formula; space group; case; functional; remark; result; observed
TiWO5; I4mm; -; DFT-PBE; doubtful; mean electron mass 0.39 electron masses; -
orthorhombic AlAs4B3; Pmm2, orthorhombic; -; DFT (r2SCAN); doubtful: it includes the strain energy of another functional's geometry; energy of formation 0.31 eV per atom; -
trigonal Al2GaN3; P3m1, trigonal; -3% biaxial strain in the (0001) plane; DFT (LDA); -; hole mass (harmonic mean over directions) 0.675 m_e; -
orthorhombic Si4TiV; Amm2, orthorhombic; -; DFT (LDA); -; "lattice constant a 3.527 Å; lattice constant b 3.432 Å; lattice constant c 12.97 Å; density 4.468 g/cm³; mean distance to the nearest neighbour 2.451 Å"; -
monoclinic FMnO4Sr3; Cc, monoclinic; -; PBE+U; -; volume 15.4 Å³ per atom; -
hexagonal ordered Cd0.5Zn0.5S; P63mc, hexagonal; +2% biaxial strain in the (10-10) plane; DFT-PBEsol; -; lowest optical phonon at the zone centre (negative if imaginary) 36.43 cm⁻¹; -
rhombohedral GaInSc2Se6; R3, rhombohedral; -; DFT-PBEsol; -; energy of formation -1.01 eV per atom; -
hexagonal Cr6Ge6Tb; P6/mmm, hexagonal; -; DFT-PBE; -; energy of formation -0.19 eV per atom; -
α-MnO4S; -; -0.75% biaxial strain in the (100) plane; DFT-PBE; -; "longest distance from S to its first shell of neighbours 1.512 Å; strain normal to the (100) plane 0.474 %"; -
orthorhombic ordered Ta0.2Nb0.8N; Amm2, orthorhombic; +1.6% biaxial strain in the (010) plane; DFT-PBEsol; -; "lattice constant a 2.905 Å; lattice constant b 2.906 Å; lattice constant c 25.80 Å; density 9.494 g/cm³; mean distance to the nearest neighbour 2.228 Å; shortest distance from Ta to its first shell of neighbours 2.223 Å"; -
tetragonal S2Sn; I-42d, tetragonal; -; GW (G0W0 from LDA); -; calculated band gap 3.04 eV; S2Sn (P-3m1): band gap 2.21 eV (single crystal, grown by chemical vapor transport)
rhombohedral ordered Al0.5Ga1.5O3; R3, rhombohedral; -1.6% biaxial strain in the (10-10) plane; PBE+D3; doubtful; hole mass (harmonic mean over directions) 1.528 m_e; -
AlN; F-43m; -; DFT-PBEsol; -; static permittivity 8.5; AlN (F-43m): static permittivity 8.07 (film, from the ellipsometric dielectric function)
In4AlP5; R3m; +1% uniaxial strain along [0001]; vdW-DF-cx; -; mean electron mass 0.08 electron masses; -
HfVN2; P-6m2; -; PET-OMat-S (machine-learned potential); without LO-TO splitting; top optical phonon 664 cm⁻¹; -
tetragonal GaGeSbTe4; I-4m2, tetragonal; -; DFT-PBEsol; -; density of states within about 0.2 eV of the Fermi level 0.480 states/eV per atom; -
tetragonal Al2InN6Sc3; P4mm, tetragonal; -; PBE0; -; calculated band gap 2.22 eV; -
Ge5Si; P3m1; +1% biaxial strain in the (0001) plane; GFN1-xTB (tight binding); -; "energy relative to the unstrained cell 2.005 meV/atom; mean in-plane stress, positive in tension 1.326 GPa"; -
rhombohedral AsNSnZn; R3m, rhombohedral; -; DFT-PBEsol; -; volume 18.7 Å³ per atom; -
monoclinic ordered Ge1.5Si1.5N4; Pm, monoclinic; -1.6% biaxial strain in the (001) plane; DFT (r2SCAN); -; "lattice constant a 7.685 Å; lattice constant b 2.945 Å; lattice constant c 7.874 Å; density 4.417 g/cm³; mean distance to the nearest neighbour 1.756 Å; shortest distance from Ge to its first shell of neighbours 1.783 Å"; -
trigonal GeSe2; P-3m1, trigonal; on the lattice of TiSe2; PBE+D3(BJ); -; "mean distance to the nearest neighbour 2.534 Å; mean distance from the Ge site to its 6 nearest neighbours 2.534 Å"; -
tetragonal Al2CuNi; P4/mmm, tetragonal; -2% biaxial strain in the (001) plane; DFT-PBE; -; strain normal to the (001) plane 2.781 %; -
orthorhombic B3GaN2P2; Pmm2, orthorhombic; -; GFN1-xTB (tight binding); doubtful: it relaxed to a cell whose proportions differ from the given one's by over 8%; lowest optical phonon at the zone centre (negative if imaginary) -225.8 cm⁻¹; -
orthorhombic Cd2PbSeTe2; Imm2, orthorhombic; at 2 GPa; DFT-PBEsol; -; calculated band gap 0.94 eV; -